Computed values

| Compound | Symmetry | Case | Method | Result | experimental value |
|---|---|---|---|---|---|
| scheelite-type CaMoO4 | I4_1/a | Se at the O position, 1 of 16 replaced | DFT-HSE06 | computed widest gap near the Fermi level 3.168 eV; computed gap between filled and empty levels 3.168 eV | undoped CaMoO4 (I41/a): band gap = 3.87 eV (powder, optical band gap) |
| La2PdCu3As4 | P-4m2 | neutral Pd-on-Cu antisite (5-fold site), 30-atom cell | DFT-r2SCAN | mean outward shift of the defect site's first shell of neighbours 0.057 Å; largest shift of a host atom 0.065 Å | - |